First-principles data

* inverse spinel copper(II) ferrite (Imma, orthorhombic): revPBE V/N 11.0 Å³/atom
* Ca2Ge (Pnma), on the r2SCAN structure: QSGW with the vertex computed minimum direct band gap 0.94 eV
* antifluorite magnesium germanide (Fm-3m, cubic): DFT (PBE) static dielectric constant ε<sub>0</sub> 24.9; vs observed: static permittivity = 21.7
* Ba<sub>2</sub>CuO<sub>6</sub>Te (C2/m, monoclinic): vdW-DF-cx V/N 14.1 Å³/atom; vs observed: Ba2CuO6Te (I4/m): volume = 13.50 Å³/atom (diffraction)
* inverse spinel magnesium ferrite (Imma, orthorhombic): LAK (remark: without LO-TO splitting) highest Γ-point phonon frequency 688 1/cm
* fluorite-type lutetium dihydride: r2SCANh Debye temp. 406 K; vs observed: Debye temperature = 361 K
* cesium sodium bismuth chloride (Fm-3m, cubic): HSE06 hybrid DFT computed minimum direct band gap 4.85 eV
* chalcopyrite lithium indium telluride: HSEsol computed minimum direct band gap 2.31 eV; vs observed: band gap = 1.5 eV (tetragonal, direct)
* CsAg5Te3 (P42/mnm): r2SCAN+rVV10 computed minimum direct band gap 0.17 eV
* zinc-blende boron nitride: BEEF-vdW V/N 6.0 Å³/atom; vs observed: volume = 5.91 Å³/atom (diffraction)
* Cl<sub>2</sub>NbS<sub>2</sub> (C2/m, monoclinic): HSE06+D3 computed minimum direct band gap 2.40 eV
* marokite (CaMn<sub>2</sub>O<sub>4</sub>): revPBE (remark: in its own antiferromagnetic order) magnetization M 0.00 μB per atom